Calculated properties

When Pd3Si [Pnma] is calculated with AM05, the volume per atom is 14.1 Å³ per atom. Experimentally, FeSb2O4 (P42/mbc) has a volume of 15.58 Å³/atom (diffraction). When FeSb2O4 [No. 135] is calculated with AM05, the volume per atom is 15.2 Å³ per atom. In the lab, CuWO4 (P-1) shows a volume of 11.02 Å³/atom (diffraction). We ran vdW-DF2 on triclinic copper tungstate and found that its volume per atom is 12.3 Å³ per atom. In the lab, Zr (P63/mmc) shows a volume of 23.28 Å³/atom (diffraction). We ran OFR2 on α-Zr [P63/mmc] and found that its volume per atom is 23.4 Å³ per atom.